Calculated properties

## monoclinic Ba2VO9P2 in #15
r2SCAN+U results
remark: the magnetic order is undecided
magnetic moment per atom: 0.07 Bohr magnetons per atom

## orthorhombic NiMg2Sc in #63
DFT (r2SCAN) results
theoretical density: 3.33 g/cc
formation energy with respect to competing phases: 66 meV atom⁻¹
cohesive energy of the solid: 3.20 eV atom⁻¹
electronic density of states at the Fermi level N(EF): 0.71 per eV per atom

## Sn4GeTe4Se in R3m
HSE06+D3 results
magnetic moment per atom: 0.00 Bohr magnetons per atom

## tetragonal ordered MgSn0.5Si0.5As2 in #82
r2SCAN+rVV10 results
average volume per atom: 25.2 Å³/atom

## hexagonal Nb2SrBa3O9 in #176
DFT (r2SCAN) results
average volume per atom: 16.5 Å³/atom
expt.: volume 16.36 Å³/atom (diffraction)

## rhombohedral ScLa3O6 in #148, Mn_i
r2SCAN, against HSE06's band edges results
donor depth below Ec: 1.35 eV
acceptor level above the VBM: 4.80 eV
trap depth of the deepest defect level, relative to the nearest band edge: 2.25 eV

## trigonal MnVP2 in #164
DFT (r2SCAN) results
magnetic moment per atom: 0.00 Bohr magnetons per atom

## cubic ordered BaHf0.5Ti0.5O3 in #225
hybrid DFT (HSE06) results
average volume per atom: 13.5 Å³/atom

## MgHgSn2P4 in I-4, (110) surface
band alignment in G0W0 (on r2SCAN's bands) results
ionization energy (G0W0): 6.04 eV
E_vac − E_CBM (G_0W_0): 4.66 eV

## orthorhombic ZnSc2N in #63, compare: mixture
DFT (LDA) results
volume V calculated within the local density approximation (LDA): 14.19 Å³/atom
E_f (LDA): -1.336 eV atom⁻¹

## TiSn2O6 in P42/mnm
r2SCAN+rVV10 results
modulus of rigidity: 104 GPa
E: 270 GPa

## rhombohedral Cu4CaP2 in #166, (10-17) facet
DFT (r2SCAN) results
surface energy γ: 1.00 J m-2

## orthorhombic GaHo in #63
DFT (r2SCAN) results
average volume per atom: 23.3 Å³/atom

## orthorhombic Zn3Co2Hf3 in #63, (011) facet
DFT (r2SCAN) results
remark: perhaps lowered by a distortion
surface energy γ: 1.81 J m-2

## orthorhombic Pt5Co3 in #65, C_i
DFT (r2SCAN) results
binding energy of a single interstitial C atom: -1.86 eV
relaxation volume of one C interstitial: 4.9 Å^3
difference in total cell magnetic moment (with minus without one interstitial C atom): -1.25 μB

## trigonal AgTmTe2 in #156
r2SCAN+rVV10 results
theoretical density: 7.22 g/cc
formation energy with respect to competing phases: 37 meV atom⁻¹
expt.: density 7.93 g/cm³ (trigonal, CuScS2 type, X-ray)

## tetragonal GaZn2Ta in #123, (110) facet
DFT (r2SCAN) results
work function: 4.17 eV

## tetragonal Ga4MnLi3 in #139, (100) facet
DFT (r2SCAN) results
work function: 3.39 eV

## monoclinic TiCaGeO5 in #15, (100) facet
DFT (r2SCAN) results
surface energy γ: 0.77 J m-2

## erbium stannate pyrochlore
hybrid DFT (HSE06) results
remark: 4f levels left out
theoretical band gap Eg: 4.55 eV

## rhombohedral AlCo8Zr3 in #160
DFT (r2SCAN) results
modulus of rigidity: 52 GPa
E: 140 GPa

## Heusler InAu2Ce
DFT (r2SCAN) results
average volume per atom: 22.6 Å³/atom
expt.: volume 22.28 Å³/atom (diffraction)

## Ca3Ni4Cr(SO4)8 in P-1
r2SCAN+U results
theoretical density: 3.40 g/cc
formation energy with respect to competing phases: 37 meV atom⁻¹

## cubic Ba16O15S in #229
DFT-PBEsol results
average volume per atom: 21.4 Å³/atom